Calculated properties

crystal; symmetry; method; result; experimental value
Mg4Zn2Al; R-3m, rhombohedral; r2SCAN; "reflectance at 450 nm 80 %; reflectance at 550 nm 79 %; reflectance at 633 nm 80 %; reflectance at 650 nm 80 %"; -
KOsF6; R-3, rhombohedral; r2SCAN; Os spin moment magnitude (with SOC) 1.37 μB; -
6H-B phase of Ba3NiSb2O9; -; r2SCAN+U; energy offset ΔE to the next same-spin valence band 0.00 eV; -
Ca6In2NS; Fm-3m, cubic; r2SCAN+rVV10; "average Bader volume of Ca 15.8 Å^3; average Bader volume of In 60.7 Å^3; average Bader volume of N 20.1 Å^3; average Bader volume of S 31.2 Å^3"; -
LaBO3; Ama2; r2SCAN shifted to the HSE06 gap; "long-wavelength refractive index 1.77; ε_inf 3.13; real refractive index (589 nm) 1.79; birefringence in the long-wavelength limit 0.108; 589 nm birefringence 0.113; Abbe no. 54"; LaBO3 (Pnma): refractive index = 1.877 (powder, at 589 nm, middle principal value, grain immersion in white light)
PmTb3N4; P2/c, monoclinic; r2SCAN; "minimum Tb–N interatomic distance 2.45 angstrom; minimum Pm–N interatomic distance 2.51 angstrom"; -
V5MoRh2; Amm2, orthorhombic; r2SCAN; volume 13.6 Å³/atom; -
HfCu6Al6; Immm, orthorhombic; r2SCAN; "stiffness matrix element C44 73.8 GPa; stiffness matrix element C55 90.7 GPa; stiffness matrix element C66 80.9 GPa"; -
CaBi2B4O10; P-1, triclinic; r2SCAN; formation energy per atom -2.38 eV/atom; -
K2MnP2S7; P-1, triclinic; r2SCAN+rVV10; "average K Bader charge 0.85 e; average Mn Bader charge 1.34 e; average P Bader charge 1.55 e; average S Bader charge -0.88 e"; -
K3LaSi2O7; P63/mmc; r2SCAN; volume 17.1 Å³/atom; -
Ti4CrCo10Ge5; R-3m, rhombohedral; r2SCAN; Fermi-level density of states 0.25 per eV per atom; -